According to DFT-r2SCAN, ZrSc₅Ru₈In₂ (P2/m, #10) has a bulk modulus of 165 GPa.
At the rev-vdW-DF2 level, W₂V₂S₅Te₃ (P3m1, #156) shows a total magnetic moment per atom of 0.12 μB/atom.
At the DFT-HSE06 level, NaBrF2 (R-3m) (at 10 GPa) shows a cell length a of 3.434 Å, a lattice constant c of 17.49 Å, a density of 3.929 g/cm³, a mean nearest-neighbour distance of 2.008 Å, a shortest F–X distance (X in the first shell) of 1.942 Å and a distance from fluorine to the furthest atom in its first coordination sphere of 1.942 Å.
At the DFT-r2SCAN level, HfWCSi (R3m, #160) (at 5 gigapascals) (remark: doubtful: the average over energy may be far from the value at the Fermi level itself, and can even change the other way) shows a mean density of states in a window of roughly ±0.2 eV centred on E_F of 0.250 states/eV per atom.
At the PET-MAD-S 1.6 (machine-learned potential) level, SrPbW₂O₈ (I4̄, #82) (remark: without LO-TO splitting) shows a highest optical phonon frequency at Γ of 925 cm-1.
At the mBEEF level, CsCaP (P4/nmm, #129) shows an average electron effective mass of 0.60 m₀.
According to DFT-HSE06, LaAuSe2 (Pc) (on the lattice of LaAuS2) (remark: doubtful: a control may not isolate what it is meant to, or may not be quite as described) has a theoretical energy band gap of 2.21 eV.
According to WC, PtIr2NiGe4 (Pm) has a mean density of states in a window of roughly ±0.2 eV centred on E_F of 0.216 states/eV per atom.
At the rSCAN level, stannite Cu₂CdSnSe₄ shows a theoretical energy band gap of 0.00 eV. When Cu2CdSnSe4 (I-42m) is measured, the band gap is 0.96 eV.
According to evGW0@r²SCAN, MgHg3S4 (C2/m) has a theoretical energy band gap of 1.47 eV.
At the PET-MAD-S 1.6 (machine-learned potential) level, MgCu₂SiSSe₃ (Cm, #8) (biaxially strained by -1.6% in the (001) plane) shows a cell volume per atom of 20.8 A^3/atom.
At the r²SCAN-L level, YbAg₂ (Fd3̄m, #227) shows a mean density of states in a window of roughly ±0.2 eV centred on E_F of 0.626 states/eV per atom.
According to mBEEF, KHf₂PbO₆ (C2/c, #15) (lattice fixed to that of KTi₂PbO₆) has a mean density of states in a window of roughly ±0.4 eV centred on E_F of 0.180 states/eV per atom.
According to HSEsol, epsilon-FeSi (P2₁3, #198) has a theoretical smallest valence-to-conduction band gap at the same k-point of 1.450 eV and a median of the energy distribution of optical transitions of 3.721 eV. Experimentally, it has a smallest direct gap of 0.07 eV (cubic FeSi (B20), single crystal, 7 K, spectroscopic ellipsometry).
At the DFT-HSE06 level, LaInZnTe₃ (Cmcm, #63) shows a theoretical energy band gap of 1.68 eV.
According to LDA+U, GdPdGa (P6̄2m, #189) has a mean density of states in a window of roughly ±0.2 eV centred on E_F of 0.654 states/eV per atom, an electron spin polarization in an energy window around E_F of 4.46 % and a maximum atom-resolved spin moment of 6.947 Bohr magnetons.
According to rev-vdW-DF2, PdGeS₄ (P2/m, #10) has a theoretical energy band gap of 0.20 eV.
According to HISS, TaV₄Mo (Cmmm, #65) has a cell volume per atom of 14.2 A^3/atom.
According to DFT (LDA), Cs2PtSb2 (Cmcm) has a theoretical energy band gap of 0.70 eV.
At the PET-MAD-S 1.6 (machine-learned potential) level, Ti₄AgAl₅ (P4/mmm, #123) (+1.6% [001] uniaxial strain) shows a cell volume per atom of 16.2 A^3/atom.
At the DFT-r2SCAN level, Ti3Co3Si2Ge (P-6) shows a cell volume per atom of 13.0 A^3/atom.
According to PET-OMat-S (machine-learned potential), V₂Al (I4/mmm, #139) (remark: without LO-TO splitting) has a highest optical phonon frequency at Γ of 343 cm-1.
According to DFT-PBEsol, CdMg2S2Se (R3m) has an orientationally averaged effective hole mass (harmonic average) of 0.412 m₀, an isotropic shear modulus μ (Hill approximation) of 16.52 GPa, an isotropic Young's modulus in the Voigt–Reuss–Hill (VRH) scheme of 45.05 GPa, an elastic stiffness c11 of 79.65 GPa and an elastic stiffness c12 of 46.56 GPa.
At the LDA (VWN) level, L12 PdCu3 (Pm-3m) (-2% uniaxial strain along [001]) shows a mean density of states in a window of roughly ±0.2 eV centred on E_F of 0.386 states/eV per atom and an average electron speed at the Fermi level of 6.841 10⁵ m/s.
According to DFT-PBEsol, InAl₂As₃ (Imm2, #44) (+2% [001] uniaxial strain) has a lowest ω_opt(Γ) (< 0 if imaginary) of 64.93 cm-1.
According to SevenNet-0 (machine-learned potential), Rb₂UF₆ (P6̄2m, #189) (remark: without LO-TO splitting) has a highest optical phonon frequency at Γ of 415 cm-1.
At the DFT-r2SCAN level, Ta₈NbV₅ (Pm, #6) (-1% [100] uniaxial strain) shows a distance from niobium to the furthest atom in its first coordination sphere of 2.849 Å and a mean transverse strain ε_trans of 0.422 %.
At the DFT-PBEsol level, InTeO₃H (P1̄, #2) shows a cell volume per atom of 14.3 A^3/atom.
According to PBEsol+DMFT, B2 VRu (Pm-3m) (at 16 GPa) has a maximum dynamically screened moment of a d shell in the paramagnetic state of 0.374 Bohr magnetons, a max. d-shell μ_inst of 1.864 Bohr magnetons and a m*/m_band of 1.335.
At the DFT-HSE06 level, Cr₂TaNbC₄ (Imma, #74) (Imma ordering, 62% unlike pairs) (remark: not the ground state) shows a theoretical energy band gap of 0.00 eV.
At the DFT-PBEsol level, Hf₃MnPd₁₂ (P4/mmm, #123) (applied [001]–[110] shear of +3%) shows a mean density of states in a window of roughly ±0.4 eV centred on E_F of 0.373 states/eV per atom, an electron spin polarization in an energy window around E_F of 14.72 %, a strain energy per atom of 4.954 meV per atom and a shearing stress (τ) of 3.474 GPa.
According to HSE06+D3, ZnGa₂S₄ (P3̄m1, #164) (at 4 gigapascals) has a cell length a of 3.630 Å, a lattice constant c of 23.08 Å, a density of 4.200 g/cm³, a mean nearest-neighbour distance of 2.259 Å, a shortest Ga–X distance (X in the first shell) of 2.170 Å and a distance from gallium to the furthest atom in its first coordination sphere of 2.578 Å. Measurements on ZnGa2S4 (defect chalcopyrite, I-4) at ambient pressure find a density of 3.8 g/cm³ (structure uncertain).